Within AM05, zinc-blende CdSe (F-43m) is found to have a volume of 28.6 Å³ per atom. In experiments on CdSe (P63mc), the volume is 28.05 Å³/atom (diffraction).

Within GGA-PBEsol, IrZn7 (No. 225) is found to have a lowest optical phonon at the zone centre (negative if imaginary) of 97.50 cm⁻¹.

chalcostibite copper antimony disulphide was studied in r2SCAN+D3(BJ), where its formation energy equals -0.37 eV per atom. As measured, CuSbS2 (Pnma) has a formation enthalpy of -119 kJ/mol (298 K, EMF).

SnPS3 (R-3) was studied in HSE, where its calculated smallest direct gap equals 2.394 eV.

Within rev-vdW-DF2, boron(III) chloride (No. 176) (at 8 GPa) is found to have a calculated band gap of 3.66 eV.

Within PET-MAD-S 1.6+D3(BJ) (machine-learned potential), Li3VO4 (P2/c) (-3% uniaxial strain along [010], other dimensions held) is found to have an energy relative to the unstrained cell of 4.841 meV/atom and a uniaxial stress, positive in tension of -6.691 GPa.

LaPtAuCd2 (No. 129) was studied in r²SCAN, where its volume equals 22.9 Å³ per atom.

strontium metaniobate (No. 60) was studied in MACE-MPA-0 (machine-learned potential), where its shear modulus (Hill average) equals 43.60 GPa, its Young's modulus (Hill average) equals 111.7 GPa, its Poisson's ratio (Hill average) equals 0.281, its longitudinal speed of sound in a polycrystal equals 5.443 km/s, its transverse speed of sound in a polycrystal equals 3.004 km/s and its elastic Debye temperature equals 412.5 K.

TaMoCo4 (P-3m1) was studied in PBEsol+SOC, where its calculated band gap equals 0.00 eV.

Ta5VRhSb (No. 25) was studied in GGA-PBEsol, where its bulk modulus equals 211 GPa.

YV2Ru3 (No. 123) (on the lattice of YNb2Ru3) was studied in PBEsol+DMFT, where its largest lasting moment of a d shell in the paramagnet equals 0.231 μB, its largest instantaneous moment of a d shell equals 1.838 μB and its mass enhancement of the quasiparticles equals 1.208.

HgZn4S2Te3 (No. 160) was studied in PET-OMAD-S (machine-learned potential) (remark: without LO-TO splitting), where its highest zone-center phonon frequency equals 316 cm⁻¹.

SrAsH (No. 160) was studied in WC, where its calculated band gap equals 0.59 eV.

Within r2SCAN+D3(BJ), C8H16N2O8S2 (No. 2) (at 1.5 GPa) (remark: doubtful) is found to have a hole mass (harmonic mean over directions) of 6.303 m_e.

dilithium disulfide (No. 194) was studied in TPSS, where its mean electron effective mass equals 0.51 electron masses.

Within GFN1-xTB (tight binding), WSSe (No. 156) (-0.75% biaxial strain in the (0001) plane) (remark: doubtful: it relaxed to a cell whose proportions differ from the given one's by over 8%) is found to have a mean electron effective mass of 0.60 electron masses.

Ta8Nb3 (C2/m) (-2% biaxial strain in the (001) plane) was studied in GGA-PBEsol, where its calculated band gap equals 0.00 eV.

Cd2SSe (No. 59) was studied in GGA-PBEsol, where its volume equals 21.1 Å³ per atom.

CoTeI (No. 11) was studied in vdW-DF2, where its volume equals 28.5 Å³ per atom.

TiMo5Ge2 (P-4m2) was studied in LDA, where its density of states within about 0.2 eV of the Fermi level equals 0.479 states/eV per atom.

Ga2SeS (No. 160) (+1% biaxial strain in the (0001) plane) was studied in rev-vdW-DF2, where its lowest optical phonon at the zone centre (negative if imaginary) equals 61.15 cm⁻¹.

LiNiS2 (C2/m) (at 6 GPa) was studied in GGA-PBEsol, where its lattice constant a equals 5.755 Å, its lattice constant b equals 3.320 Å, its lattice constant c equals 5.477 Å, its density equals 4.118 g/cm³, its mean distance to the nearest neighbour equals 2.310 Å and its mean distance from the Ni site to its 6 nearest neighbours equals 2.261 Å.

β-magnesium molybdate (No. 12) (+1.5% uniaxial strain along [100]) was studied in HSE, where its calculated smallest direct gap equals 5.367 eV, its energy relative to the unstrained cell equals 0.945 meV/atom and its uniaxial stress, positive in tension equals 1.653 GPa. As measured, unstrained MgMoO4 (C2/m) has a band gap of 4.97 eV (single crystal, optical absorption edge).

Zn3In2Se6 (No. 146) was studied in MACE-MPA-0 (machine-learned potential), where its shear modulus (Hill average) equals 18.34 GPa, its Young's modulus (Hill average) equals 47.55 GPa, its elastic constant C11 equals 68.07 GPa, its elastic constant C12 equals 30.95 GPa, its elastic constant C13 equals 18.88 GPa and its elastic constant C33 equals 77.49 GPa.

Within r²SCAN, HfV2NiSi2 (No. 166) (on the lattice of TiV2NiSi2) is found to have a mean distance to the nearest neighbour of 2.372 Å and a mean distance from the Hf site to its 8 nearest neighbours of 2.734 Å.

Within PBEsol+DMFT, LaY2Co2B2O3 (I4/mmm) (-0.5% biaxial strain in the (001) plane) is found to have a largest lasting moment of a d shell in the paramagnet of 0.067 μB, a largest instantaneous moment of a d shell of 1.343 μB and a mass enhancement of the quasiparticles of 1.098.

Zn3Hg5S8 (No. 6) (on the lattice of Zn3Cd5S8) was studied in r²SCAN, where its mean electron effective mass equals 0.09 electron masses.

C3Te2 (No. 64) was studied in r²SCAN (remark: doubtful: it includes the strain energy of another functional's geometry), where its formation energy equals 1.02 eV per atom.

Within GGA-PBEsol, CaSiCl6 (R-3) is found to have a hole mass (harmonic mean over directions) of 3.462 m_e.

HfV2SnS8 (No. 10) was studied in LDA, where its net magnetic moment equals 0.14 μB per atom.

Cs2MoI3Br3 (No. 164) (+2% biaxial strain in the (0001) plane) was studied in r²SCAN, where its density of states within about 0.4 eV of the Fermi level equals 0.489 states/eV per atom, its spin polarisation near the Fermi level equals 76.48 %, its largest spin moment on one atom equals 1.907 μB, its energy relative to the unstrained cell equals 2.581 meV/atom and its mean in-plane stress, positive in tension equals 0.562 GPa.

Within HSEsol, LuCuMgAs2 (No. 156) is found to have a calculated smallest direct gap of 1.929 eV.